(110)-oriented InSe₄Y₅ surface (I4/m), thickness t = 12.9 Å
functional: r2SCAN meta-GGA
work function Φ: 2.44 eV

(001)-oriented monoclinic NaS₂Sb surface, thickness t = 14.2 Å
functional: r2SCAN+rVV10+SOC
electron affinity χ: 3.87 eV

(100)-oriented AlCaPt₂Sc surface (I4̄m2), thickness t = 10.4 Å
functional: PET-MAD-S 1.6 (machine-learned potential)
surface energy per unit area: 1.25 J/m^2

In₂Sb₄Se₄Te₅, two-dimensional crystal
functional: HSE06 hybrid DFT
computed largest energy gap near the Fermi level: 0.759 eV
computed energy gap between occupied and unoccupied states: 0.759 eV

Ba₂InSe₅Y (P2₁)
functional: r2SCAN meta-GGA
computed largest energy gap near the Fermi level: 1.635 eV
computed energy gap between occupied and unoccupied states: 1.635 eV
lab value: Ba2InSe5Y (Cmc21): band gap 2.31 eV (powder, diffuse reflectance)

Fe11Si5 (Pm-3m), V substituting for Si (site 1 of 3), 20% V
functional: r2SCAN meta-GGA
remark: doubtful
electronic DOS in a window of about ±0.4 eV centered on the Fermi energy: 0.757 states/eV per atom
spin polarisation near the Fermi level: -30.52 %
total spin magnetic moment of the cell: 20.63 μB
highest spin magnetic moment among all atomic sites: 2.690 μB

Ga₅Ni (I4/mcm), Pt substitutional on Ni, 1 out of 4
functional: optB88-vdW
remark: doubtful: it includes the strain energy of another functional's geometry
ΔE_sub: -0.71 eV

Ca2FeMoO6 (P21/c), (010) surface, 8.3 Å film
functional: r2SCAN meta-GGA
remark: doubtful
work function Φ: 4.19 eV

(110)-oriented Al₂Pd surface (Fm3̄m), thickness t = 18.7 Å
functional: rMGGAC
electronic DOS in a window of about ±0.2 eV centered on the Fermi energy: 0.357 states/eV per atom

ordered Sn₀.₅Ge₀.₅O₂ (I4₁md)
functional: SevenNet-l3i5+D3(BJ) (machine-learned potential)
volume per atom: 11.0 Å³/atom

(112̄0)-oriented ordered LaTe₀.₇₅S₀.₂₅ surface (R3̄m), thickness t = 4.4 Å
functional: HSE06 hybrid DFT
remark: doubtful
electronic DOS in a window of about ±0.2 eV centered on the Fermi energy: 0.689 states/eV per atom

CuGe₄Zr₂ (Cmcm)
functional: OFR2
electronic DOS in a window of about ±0.4 eV centered on the Fermi energy: 0.301 states/eV per atom